Simulation summary

Formula & Space group & System & Theory & Remark & Result & observed \\
\hline
SnGe₇Te₈ & Pm, no. 6 & - & hybrid DFT (HSE06) & - & calculated widest gap near the Fermi level 0.639 eV; calculated gap between filled and empty levels 0.639 eV & - \\
Ba2In2O5 & C2/c & neutral Ba vacancy (site 2 of 2), 36-atom cell & vdW-DF2 & doubtful: the moment doesn't fit the electron count, so bands are partly filled on this k-mesh & calculated widest gap near the Fermi level 0.666 eV; calculated gap between filled and empty levels 0.000 eV & Ba2In2O5 (Ima2): optical gap 2.94 eV (at an unstated temperature, by diffuse reflectance spectroscopy, on a polycrystal) \\
Sr2ZnPBi & P-1 & - & B1WC & doubtful: the step to a band edge, which was taken from another method's bands, may not hold here & calculated widest gap near the Fermi level 0.792 eV; calculated gap between filled and empty levels 0.792 eV & - \\
TiSi₆C₇ & Imm2, no. 44 & Ge-on-C substitution (GeC) (site 4 of 4), 14.3% Ge & hybrid DFT (HSE06) & - & calculated widest gap near the Fermi level 0.475 eV; calculated gap between filled and empty levels 0.475 eV & - \\
Cu₃NbS₃Se & R3m, no. 160 & neutral S vacancy (VS), 32-atom cell & DD-r²SCANH & - & calculated widest gap near the Fermi level 2.243 eV; calculated gap between filled and empty levels 2.243 eV & - \\
Sn₁₂GeSiO₁₆ & P3m1, no. 156 & - & evGW0@r²SCAN & - & calculated widest gap near the Fermi level 3.052 eV; calculated gap between filled and empty levels 3.052 eV & - \\
GaPSSe₃ & P1, no. 1 & neutral S-on-Se antisite (SSe) (site 1 of 3), 36-atom cell & hybrid DFT (HSE06) & - & calculated widest gap near the Fermi level 2.736 eV; calculated gap between filled and empty levels 2.736 eV & - \\
In2AlPAs2 & P1 & Sn substituting for Al (next to 4 As), 1 in 4 & hybrid DFT (HSE06) & - & calculated widest gap near the Fermi level 0.740 eV; calculated gap between filled and empty levels 0.000 eV & - \\
Y₂CBr₂ & R3̄m, no. 166 & Si-on-C substitution (SiC), 1 in 7 & HSE12 & - & calculated widest gap near the Fermi level 1.485 eV; calculated gap between filled and empty levels 1.485 eV & - \\
NaBaHfNbO₆ & F4̄3m, no. 216 & W-on-Nb substitution (WNb), 1 in 4 & DFT (r2SCAN) & - & calculated widest gap near the Fermi level 2.654 eV; calculated gap between filled and empty levels 0.000 eV & - \\
YSO & Cmce, no. 64 & neutral S vacancy (VS), 36-atom cell & RS-DDH & - & calculated widest gap near the Fermi level 3.071 eV; calculated gap between filled and empty levels 3.071 eV & - \\
Fr₂TlRhF₆ & Fm3̄m, no. 225 & Zn-on-Tl substitution (ZnTl), 1 in 4 & DFT (r2SCAN) & doubtful: the moment doesn't fit the electron count, so bands are partly filled on this k-mesh & calculated widest gap near the Fermi level 0.545 eV; calculated gap between filled and empty levels 0.000 eV & - \\
Zn₄SeTe₃ & P4̄3m, no. 215 & - & r²SCAN+D3(BJ) & - & calculated widest gap near the Fermi level 1.634 eV; calculated gap between filled and empty levels 1.634 eV & - \\
CsMgAgS₂ & Cmme, no. 67 & neutral Mg-on-Ag antisite (MgAg), 30-atom cell & hybrid DFT (HSE06) & - & calculated widest gap near the Fermi level 2.625 eV; calculated gap between filled and empty levels 0.266 eV; net spin moment of the cell 1 μB; largest spin moment on one atom 0.146 μB & - \\
SnGe₄SiN₈ & F4̄3m, no. 216 & neutral Sn-on-Ge antisite (SnGe), 28-atom cell & HISS+SOC & - & calculated widest gap near the Fermi level 3.646 eV; calculated gap between filled and empty levels 3.646 eV & - \\
chalcopyrite CuBS₂ & - & Ag-on-Cu substitution (AgCu), 1 in 10 & DFT (r2SCAN) & - & calculated widest gap near the Fermi level 1.974 eV; calculated gap between filled and empty levels 1.974 eV & undoped CuBS2 (I-42d): band gap 3.61 eV (powder, UV-Vis diffuse reflectance) \\
ilmenite-type nickel titanate & - & Mo-on-Ni substitution (MoNi), 1 in 8 & r²SCAN+rVV10 & not the ground state & calculated widest gap near the Fermi level 0.943 eV; calculated gap between filled and empty levels 0.000 eV & - \\
Ga7AlSb8 & Amm2 & - & hybrid DFT (HSE06) & - & calculated widest gap near the Fermi level 0.769 eV; calculated gap between filled and empty levels 0.769 eV & - \\
hexagonal GST-147 & P3̄m1, no. 164 & Pd-on-Ge substitution (PdGe), 1 in 4 & hybrid DFT (HSE06) & - & calculated widest gap near the Fermi level 0.467 eV; calculated gap between filled and empty levels 0.000 eV & GeSb4Te7 (amorphous): optical gap 0.5 eV (film, optical transmission) \\
Cd2HgTe3 & C2 & V substituting for Cd, 12.5% V & hybrid DFT (HSE06) & - & calculated widest gap near the Fermi level 1.210 eV; calculated gap between filled and empty levels 1.210 eV; net spin moment of the cell 3 μB; largest spin moment on one atom 2.618 μB & - \\
CuB4O7 & Cmcm & Al substituting for B (site 2 of 2), 1 in 16 & hybrid DFT (HSE06) & doubtful & calculated widest gap near the Fermi level 3.929 eV & - \\
Al₇P₃As₄ & P1, no. 1 & neutral Al vacancy (VAl) (site 6 of 7), 28-atom cell & DD-RSH-CAM & doubtful & calculated widest gap near the Fermi level 1.125 eV & - \\
Sn5S6Se4 & Cm & In substituting for Sn (next to 6 S), 1 in 10 & HSE06+D3(BJ) & - & calculated widest gap near the Fermi level 1.325 eV; calculated gap between filled and empty levels 0.000 eV & undoped SnS1.2Se0.8 (alloy, P-3m1): band gap 1.71 eV (300 K, piezoreflectance) \\
BaMnPtO₆ & P312, no. 149 & neutral interstitial H (Hᵢ), 27-atom cell & hybrid DFT (HSE06) & - & calculated widest gap near the Fermi level 1.608 eV; calculated gap between filled and empty levels 0.842 eV; net spin moment of the cell 4 μB; largest spin moment on one atom 2.894 μB & - \\
PbB₂O₃F₂ & P31m, no. 157 & neutral O vacancy (VO), 24-atom cell & r²SCAN50 & - & calculated widest gap near the Fermi level 7.088 eV; calculated gap between filled and empty levels 7.088 eV & - \\
Pb₇F₁₂Br₂ & P6̄, no. 174 & Sn-on-Pb substitution (SnPb) (4-fold site), 1 in 14 & DFT (LDA) & - & calculated widest gap near the Fermi level 3.573 eV; calculated gap between filled and empty levels 3.573 eV & - \\
stannite copper cadmium tin sulfide & I4̄2m, no. 121 & - & DFT-PBEsol & - & calculated widest gap near the Fermi level 0.390 eV; calculated gap between filled and empty levels 0.029 eV & band gap 1.41 eV \\
InAl4Te7 & Pmn21 & - & SOGGA11 & - & calculated widest gap near the Fermi level 1.385 eV; calculated gap between filled and empty levels 0.000 eV & - \\
SrH₂S₂ & P3̄m1, no. 164 & neutral H vacancy (VH), 45-atom cell & HSE06+D3(BJ) & - & calculated widest gap near the Fermi level 2.893 eV; calculated gap between filled and empty levels 1.540 eV; net spin moment of the cell 1 μB & - \\
Cd2SnO4 & Pbam & C substituting for O (5-fold site), 1 in 16 & hybrid DFT (HSE06) & - & calculated widest gap near the Fermi level 1.234 eV; calculated gap between filled and empty levels 1.234 eV; net spin moment of the cell 2 μB; largest spin moment on one atom 1.036 μB & - \\
Zn₂Mo₃O₈ & P6₃mc, no. 186 & - & DD-r²SCANH & doubtful: this method may have relaxed the cell to another structure than the given one & calculated widest gap near the Fermi level 1.730 eV; calculated gap between filled and empty levels 1.730 eV & band gap 1.55 eV (single crystal, photoelectrochemical photocurrent spectrum) \\
pyrite-type palladium pernitride & - & - & N12 & doubtful: the k-points may have missed a band edge, or a crossing of bands & calculated widest gap near the Fermi level 0.233 eV; calculated gap between filled and empty levels 0.233 eV & - \\